{"formula": "molybdenum phosphide (MoP₂)", "sg": "C2/m, #12", "xc": "DFT (PBEsol)", "bulk modulus [GPa]": 196, "measured": "MoP2 (Cmc21): bulk modulus 238 GPa (equation-of-state fit to compression data)"}